Computed values

PBEsol+DMFT gives orthorhombic FeTl2Se2 (Ibam) (keeping the K2FeSe2 lattice) a largest lasting moment of a d shell in the paramagnet of 3.726 μB and a largest instantaneous moment of a d shell of 3.776 μB.
HSE06 predicts that hexagonal In3CuPt2La3 (P-62m) ([0001], [1-100] shear strain component = +4.5%) has a density of states within about 0.2 eV of the Fermi level of 0.474 states/eV per atom, an energy relative to the unstrained cell of 7.350 meV/atom and a shear stress of 2.212 GPa.
PBEsol predicts that rhombohedral SnGeSe2 (R-3m) has an energy of formation of -0.33 eV per atom.
HSE06 predicts that rhombohedral Zn4HgS2Se3 (R3m) has an energy of formation of -0.75 eV per atom.
PBEsol predicts that TiMoCo10 (R-3) has an energy of formation of -0.04 eV per atom.
AM05 gives triclinic GaInLi2Se2Te2 (P1) (remark: doubtful: it includes the strain energy of another functional's geometry) an energy of formation of -0.70 eV per atom.
BEEF-vdW gives rhombohedral NiPd4 (R-3m) (ferromagnetic) a volume of 15.0 Å³ per atom.
In the lab, unstrained GaMnGe (Cu2Sb type, P4/nmm) shows an ordered moment of 1.66 μB (for Mn, M(I) site). WC predicts that tetragonal GaMnGe (P4/nmm) (+3.6% (001) biaxial strain, out-of-plane dimension fixed) has a density of states within about 0.2 eV of the Fermi level of 0.760 states/eV per atom, a spin polarisation near the Fermi level of -49.02 %, a largest spin moment on one atom of 1.776 μB, a magnetocrystalline anisotropy (positive for an easy axis) of 0.072 meV/atom, a magnetocrystalline anisotropy per volume (positive for an easy axis) of 0.740 MJ/m³ and an orbital moment of the most magnetic element of 0.035 μB.
EAM (force field) gives hexagonal Au2Ni7 (P-62m) an elastic constant C44 of 6.87 GPa, a Poisson's ratio (Hill average) of 0.421, a longitudinal speed of sound in a polycrystal of 3.732 km/s, a transverse speed of sound in a polycrystal of 1.378 km/s and an elastic Debye temperature of 200.3 K.
Experimentally, PdF2 (P42/mnm) has a volume of 13.87 Å³/atom (diffraction). PBEsol predicts that rutile-type palladium(II) fluoride (starting from orthorhombic Pnnm) has a volume of 13.5 Å³ per atom.
PBEsol gives orthorhombic MoCrAs2 (Pmc21) (12 GPa) a density of states within about 0.2 eV of the Fermi level of 0.763 states/eV per atom.
PBEsol predicts that Zr6Ge2N (P-31m) has a volume of 19.9 Å³ per atom.
MACE-MPA-0 (machine-learned potential) predicts that Y2TiAu6 (P6/mmm) has an energy of formation of -0.55 eV per atom.
PBEsol gives monoclinic C12H30I4N2 (C2/m) (6 GPa) a mean electron mass of 1.00 electron masses.
Experimentally, CoB (Pnma) has a band gap of 0 eV (a metal, no gap). PBEsol gives hexagonal cobalt monoboride (CoB) (P63/mmc) a calculated band gap of 0.00 eV.
r²SCAN+rVV10 predicts that triclinic C20H8Cl2Mn2O8S2 (P-1) has a bulk modulus of 13 GPa.
HSE06 gives monoclinic Al3Ga2Sb5 (Cm) a calculated band gap of 1.42 eV.
HSE06 predicts that SnTiSe4 (C2/m) has a calculated band gap of 0.00 eV.
HSE06 gives Li9NSe3 (Pm-3m) (on the lattice of Li9NS3) a calculated smallest direct gap of 3.176 eV and a median energy of the optical transitions of 7.630 eV.
PET-OMAD-S (machine-learned potential) predicts that GaAl4N5 (Imm2) has a lowest optical phonon at the zone centre (negative if imaginary) of 152.7 cm⁻¹.
vdW-DF-C09 predicts that cubic Ni3MnS4 (P-43m) has an energy of formation of -0.64 eV per atom.
PBEsol gives tetragonal SnNa2MgSe4 (I-4) a hole mass (harmonic mean over directions) of 0.549 m_e, an elastic constant C11 of 51.46 GPa, an elastic constant C12 of 22.10 GPa, an elastic constant C13 of 21.70 GPa and an elastic constant C33 of 16.43 GPa.
SevenNet-l3i5 (machine-learned potential) predicts that Al2GeO (I-42d) has an elastic constant C44 of 48.49 GPa, a Poisson's ratio (Hill average) of 0.404, a longitudinal speed of sound in a polycrystal of 8.006 km/s, a transverse speed of sound in a polycrystal of 3.215 km/s and an elastic Debye temperature of 449.8 K.
PBEsol gives rhombohedral Mo2TaC2 (R-3m) a volume of 11.8 Å³ per atom.
vdW-DF-C09 predicts that rhombohedral Hg4SSe2Te (R3m) has a calculated band gap of 0.00 eV.
EAM (force field) predicts that monoclinic Ni3Pd3Fe2 (Pm) (biaxially strained by +1.5% in the (001) plane) has a volume of 13.0 Å³ per atom.
PBEsol gives monoclinic Zn3Cd3SeTe5 (P2/m) (6 GPa) a volume of 22.1 Å³ per atom.
r2SCAN gives rhombohedral Sn2Mo3Cr3 (R-3) an energy of formation of 0.30 eV per atom.
LDA predicts that CsRbK4Cl6 (C2/m) has an energy of formation of -2.39 eV per atom.
rev-vdW-DF2 gives orthorhombic W3NbSe8 (Pmm2) a volume of 20.9 Å³ per atom.
PET-OMat-S (machine-learned potential) predicts that monoclinic InZn2AgSe4 (Pm) (remark: without LO-TO splitting) has a top optical phonon of 217 cm⁻¹.
MACE-MPA-0 (machine-learned potential) predicts that cubic Mn3Ga (Fm-3m) (+3% biaxial strain in the (111) plane) has a volume of 13.1 Å³ per atom.